Calculated properties

At the RPBE level, a sulfur dopant on a chlorine site (SCl) in H₆AlO₄Cl (space group C2/c) (1-in-4 replacement) shows a net spin magnetisation per cell of 1 Bohr magnetons and a largest atomic spin magnetic moment of 0.457 Bohr magnetons.
According to r2SCAN meta-GGA, a neutral Al vacancy in IrCoAl4 (space group P4/mmm) (24-atom cell) has a DOS near E_F (about ±0.4 eV) of 0.338 states/eV per atom.
According to MACE-MPA-0 (machine-learned potential), YAl₃N₄(112̄0) (space group P3m1) (t_film = 8.2 Å) has a surface energy per unit area of 1.02 J m-2.
At the GGA-PBEsol level, CoCuSi₄(112̄0) (space group R3̄m) (t_film = 7.7 Å) shows an electron work function of 4.65 eV.
At the GGA-PBEsol level, CdMg3SeTeS2 (space group Pmm2) shows an average electronic part of the relative permittivity of 5.258 and a long-wavelength index of refraction (isotropic average) of 2.293.
According to DFT-LDA, bismuth oxyselenide (space group I4/mmm) has an average volume per atom of 17.8 Å3/atom. In the lab, Bi2O2Se (I4/mmm) shows a volume of 18.49 Å³/atom (diffraction).
According to EAM (force field), ZrTaMo(010) (space group Cmmm) (t_film = 6.9 Å) has a surface energy per unit area of 1.79 J m-2.
At the WC level, nickel disilicide(111) (space group Fm3̄m) (t_film = 12.6 Å) shows a DOS near E_F (about ±0.2 eV) of 0.319 states/eV per atom.
According to GGA-PBE, HfMoP (space group P6̄2m) has a formation energy of -0.97 eV/atom.
At the GGA-PBE level, a bismuth dopant on a tungsten site (BiW) in WMoN₂ (space group Pmm2) (1-in-8 replacement) shows a DOS near E_F (about ±0.4 eV) of 0.462 states/eV per atom.
At the GGA-PBE level, a (010) slab of YScInN₃ (slab thickness of about 7 Å, indexed in the ordered cell, Y atoms nearest the surface replaced with La) shows a conduction band minimum below the vacuum level of 2.13 eV.
According to GGA-PBE, Hg2ZnS2Se (space group P3m1) (remark: doubtful) has a C44 of 16.66 GPa, a Poisson's ratio ν_H in the Hill approximation of 0.351, a longitudinal acoustic velocity (polycrystalline average) of 3.340 km/s, a transverse elastic wave velocity in the polycrystal of 1.600 km/s and a θ_D from the mean sound velocity of 181.4 K.
At the GGA-PBEsol level, InGaAlN₃(100) (space group P2₁) (t_film = 9.8 Å) shows a conduction band minimum below the vacuum level of 4.11 eV.
According to DFT-LDA, PdNiAl₃(112̄0) (space group P3m1) (t_film = 8.1 Å) has an electron work function of 4.84 eV.
At the GGA-PBE level, a neutral Pt vacancy in PtNiGeSi (space group P21/m) (32-atom cell, from the pure elements) shows an E_form of 1.99 eV.
At the WC level, lanthanum yttrium oxide(112̄0) (space group P3m1) (t_film = 3.8 Å) shows a conduction band minimum below the vacuum level of 0.89 eV.
According to DFT-LDA, a neutral nitrogen-on-phosphorus antisite defect (NP) in B₂NP (space group P3m1) (36-atom supercell, elemental reference states) (remark: doubtful: it includes the strain energy of another functional's geometry) has an E_form of -2.64 eV.
According to r2SCAN meta-GGA, Pb2Sb3AsO12 (space group P312) has a harmonic mean of the directional hole effective masses of 0.673 m_0.
At the GGA-PBE level, Pt₂GeSi(100) (space group Pmma) (t_film = 7.3 Å) shows an electron work function of 4.92 eV.
According to DFT-LDA, a neutral vacancy on the magnesium sublattice (VMg) (site 3 of 4) in Mg₄GeSiO₈ (space group Ima2) (supercell of 28 atoms) has a net spin magnetisation per cell of 2 Bohr magnetons and a largest atomic spin magnetic moment of 0.306 Bohr magnetons.
According to vdW-DF-cx, a neutral P vacancy (next to 2 Al and 2 Ga) in In2GaAl2P5 (space group Cm) (30-atom cell) (remark: doubtful) has a net spin magnetisation per cell of 0.279 Bohr magnetons and a largest atomic spin magnetic moment of 0.055 Bohr magnetons.
At the Stillinger-Weber (force field) level, Zn3CdTe3Se (space group R3m) shows a transverse elastic wave velocity in the polycrystal of 2.109 km/s and a θ_D from the mean sound velocity of 230.8 K.
According to GGA-PBEsol, the (10-10) surface of Zr2InC MAX phase (space group P63/mmc) (5.8 Å film) has a surface energy per unit area of 2.23 J m-2.
At the WC level, C₂Si(112̄0) (space group P3m1) (t_film = 5.9 Å) (remark: doubtful: it includes the strain energy of another functional's geometry) shows a surface energy per unit area of 1.99 J m-2.